{"compound": "RbKCuAs", "space_group": "P2_1/m, no. 11", "method": "r2SCAN", "remark": "doubtful", "hole effective mass mh* harmonically averaged over directions [m_0]": 2.472}
{"compound": "Cd3Mg3Se2Te4", "space_group": "Cm", "method": "HSE06", "calculated direct band gap [eV]": 2.167}
{"compound": "TiCoSi", "space_group": "Pnma, no. 62", "method": "LDA", "N(E) within ~0.4 eV of EF [states/eV per atom]": 0.768}
{"compound": "Ga2AlN2P", "space_group": "Imm2, no. 44", "method": "B1WC", "lowest photon energy hν with α ≥ 10 μm⁻¹ [eV]": 3.872, "reflectance R at λ = 589 nm [%]": 20.45, "refractive index at a wavelength of 589 nm": 2.651, "k (589 nm)": 0.020, "refractive index at a wavelength of 193 nm": 2.939, "k (193 nm)": 1.895}
{"compound": "Ti4Ge3O", "space_group": "Cmmm, no. 65", "method": "PBEsol+DMFT", "maximum long-time d-shell magnetic moment in the paramagnetic phase [μ_B]": 0.183, "maximum instantaneous local moment of a d shell [μ_B]": 1.625, "QP mass enhancement": 1.222}
{"compound": "BaTa4O6", "space_group": "P4/mmm, no. 123", "method": "SevenNet-0 (machine-learned potential)", "mean atomic volume [Å^3/atom]": 13.3}
{"compound": "Mg2HgCdSe4", "space_group": "P3m1, no. 156", "method": "HSE06", "calculated electronic band gap [eV]": 1.50}
{"compound": "Sc2VPO8", "space_group": "I-4m2, no. 119", "system": "at 3 GPa", "method": "HSE06", "lattice parameter a [Å]": 6.660, "c-axis length [Å]": 5.920, "density ρ [g/cm³]": 3.792, "average nearest-neighbor distance [Å]": 1.698, "shortest V–X distance (X in the first shell) [Å]": 1.684, "largest V–ligand distance in the first coordination shell [Å]": 1.684}
{"compound": "Ca2TaO3", "space_group": "Immm, no. 71", "method": "r2SCAN", "largest Ca–ligand distance in the first coordination shell [Å]": 2.373}
{"compound": "C2H4N2S2", "space_group": "P21/c", "method": "rVV10", "remark": "doubtful", "hole effective mass mh* harmonically averaged over directions [m_0]": 1.605}
{"compound": "Nb3B4", "space_group": "Immm", "method": "PBEsol", "mean atomic volume [Å^3/atom]": 10.3, "measured": "volume 10.97 Å³/atom (diffraction)"}
{"compound": "Ag4Cl2IBr", "space_group": "Ama2, no. 40", "method": "GFN1-xTB (tight binding)", "longitudinal sound velocity vl (polycrystalline) [km/s]": 3.112, "transverse wave speed cT in a polycrystalline solid [km/s]": 1.119, "Debye temperature (elastic) [K]": 120.8}